{"compound": "TiSnSe₄", "space_group": "#164", "system": "+1.5% isotropic strain within the (0001) plane", "method": "PBE+D3(BJ)", "lattice parameter a [Å]": 3.735, "c [Å]": 11.67, "theoretical density [g/cm³]": 5.680, "average nearest-neighbor distance ⟨d_NN⟩ [Å]": 2.649, "shortest Sn nearest-neighbour distance [Å]": 2.699, "distance from tin to the furthest atom in its first coordination sphere [Å]": 2.699}
{"compound": "Ga₃AlPAs₃", "space_group": "#38", "system": "under uniaxial strain of -0.8% in the [010] direction", "method": "HSE06@PBE", "calculated band gap [eV]": 1.44}
{"compound": "GaS", "system": "sheet", "method": "HSEsol", "VBM depth below vacuum [eV]": 6.87}
{"compound": "IrCu3", "space_group": "Cmmm", "method": "MACE-MPA-0 (machine-learned potential)", "wavenumber of the lowest-lying optical phonon at the Brillouin zone centre (negative if imaginary) [cm^-1]": 76.88}
{"compound": "Al2Ge2O5", "space_group": "P-3m1", "system": "on the lattice of Sc2Ge2O5", "method": "r²SCAN", "calculated band gap [eV]": 1.06}
{"compound": "Li4MnF8", "space_group": "P2", "method": "r²SCAN", "magnetization M [Bohr magnetons per atom]": 0.23}
{"compound": "tetragonal BiOCl", "space_group": "P4/nmm", "system": "+2% uniaxial strain along [001]", "method": "PBE+D3(BJ)", "atomic volume [Å^3/atom]": 18.9, "expt.": "unstrained BiOCl (P4/nmm): volume = 18.49 Å³/atom (293 K, diffraction)"}
{"compound": "MnVC₂", "space_group": "#187", "system": "under uniaxial strain of -2% in the [0001] direction", "method": "PBE", "density of states within about 0.2 eV of the Fermi energy [states/eV per atom]": 0.428, "average Fermi velocity [10⁵ m/s]": 2.361}
{"compound": "NaGaSTe", "space_group": "#160", "method": "PET-MAD-S 1.6+D3(BJ) (machine-learned potential)", "atomic volume [Å^3/atom]": 28.9}
{"compound": "Cd5HgZn2Se8", "space_group": "P3m1", "method": "Stillinger-Weber (force field)", "atomic volume [Å^3/atom]": 26.4}
{"compound": "PtPdSi₂", "space_group": "#31", "system": "under uniaxial strain of -1% in the [100] direction", "method": "MACE-MPA-0 (machine-learned potential)", "atomic volume [Å^3/atom]": 14.9}
{"compound": "ScBiGa₂O₆", "space_group": "#146", "method": "BLYP", "E_f [eV per atom]": -2.02}
{"compound": "AuGa", "space_group": "Pnma", "method": "PET-MAD-S 1.6 (machine-learned potential)", "E_f [eV per atom]": -0.21}
{"compound": "MgNiClBr₃", "system": "2D slab", "method": "PBEsol", "E_vac − E_CBM [eV]": 5.36}
{"compound": "hcp palladium", "system": "-2% isotropic strain within the (101̄0) plane", "method": "PBEsol", "wavenumber of the lowest-lying optical phonon at the Brillouin zone centre (negative if imaginary) [cm^-1]": 69.07}
{"compound": "Li4ClI3", "space_group": "P3m1", "method": "PBE+D3(BJ)", "theoretical density [g/cm³]": 3.331, "average nearest-neighbor distance ⟨d_NN⟩ [Å]": 2.567, "lattice parameter a [Å]": 4.401, "c [Å]": 13.19, "mean Li-site bond distance (CN = 7) [Å]": 2.909}
{"compound": "La₂RuAlO₆", "space_group": "#123", "method": "PBEsol", "density of states within about 0.2 eV of the Fermi energy [states/eV per atom]": 0.347, "degree of spin polarisation around E_F [%]": -7.08}
{"compound": "PbSnCO", "space_group": "#156", "method": "LDA", "remark": "doubtful: it includes the strain energy of another functional's geometry", "E_f [eV per atom]": 0.02}
{"compound": "Cu2InAlO4", "space_group": "P-3m1", "system": "on the lattice of Cu2GaAlO4", "method": "PBE", "remark": "without LO-TO splitting", "highest-frequency Γ mode without LO–TO splitting [cm^-1]": 827}
{"compound": "TiSSe", "space_group": "P-3m1", "system": "+2% uniaxial strain along [1-100], other dimensions held", "method": "PBE+D3(BJ)", "density of states within about 0.2 eV of the Fermi energy [states/eV per atom]": 0.273, "strain energy [meV atom⁻¹]": 2.751, "tension-positive uniaxial stress [GPa]": 2.572}
{"compound": "wurtzite aluminum phosphide", "space_group": "#186", "system": "under uniaxial strain of +1% in the [112̄0] direction", "method": "PET-OMat-S (machine-learned potential)", "atomic volume [Å^3/atom]": 21.0}
{"compound": "ReMn₅Pt₂", "space_group": "#38", "method": "SCAN", "calculated band gap [eV]": 0.00}
{"compound": "orthorhombic barium indate", "system": "under uniaxial strain of -1.5% in the [100] direction", "method": "PET-MAD-S 1.6 (machine-learned potential)", "strain energy [meV atom⁻¹]": 1.116, "tension-positive uniaxial stress [GPa]": -1.383}
{"compound": "Mn₆IrPd", "space_group": "#187", "system": "under uniaxial strain of +0.8% in the [0001] direction", "method": "PBE", "mean transverse strain ε_trans [%]": -0.221}
{"compound": "BaZnOS", "space_group": "Cmcm", "system": "-2% uniaxial strain along [100]", "method": "LDA", "strain energy [meV atom⁻¹]": 2.697, "tension-positive uniaxial stress [GPa]": -2.349}
{"compound": "bcc cobalt", "method": "r²SCAN", "density of states within about 0.2 eV of the Fermi energy [states/eV per atom]": 0.955, "average Fermi velocity [10⁵ m/s]": 4.921, "degree of spin polarisation around E_F [%]": -71.85, "highest spin moment of any atom [μB]": 1.966, "expt.": "Co (Im-3m): ordered moment = 1.7 μB (film, for Co)"}
{"compound": "Zr₂NbO₆", "space_group": "#164", "system": "+2% isotropic strain within the (0001) plane", "method": "PBE", "density of states within about 0.2 eV of the Fermi energy [states/eV per atom]": 0.662, "half-trace of the in-plane stress tensor (compression negative) [GPa]": 4.937}
{"compound": "Co2Pd", "space_group": "Cmcm", "system": "no spin", "method": "PBEsol", "remark": "doubtful", "b-axis lattice constant [Å]": 13.57}
{"compound": "YScGaN₃", "space_group": "#156", "method": "PBEsol", "wavenumber of the lowest-lying optical phonon at the Brillouin zone centre (negative if imaginary) [cm^-1]": 93.60, "direction-averaged optical dielectric constant": 9.815, "static refractive index n(0) averaged over directions": 3.133}
{"compound": "rock-salt ScP", "space_group": "Fm-3m", "method": "MACE-MPA-0 (machine-learned potential)", "remark": "without LO-TO splitting", "highest-frequency Γ mode without LO–TO splitting [cm^-1]": 301}
{"compound": "Hf₂S₂SeTe", "space_group": "#8", "method": "revTPSS", "density of states within about 0.4 eV of the Fermi energy [states/eV per atom]": 0.173}
{"compound": "NaScHf₂O₆", "space_group": "#38", "method": "PBE", "electron band mass [m_0]": 0.62}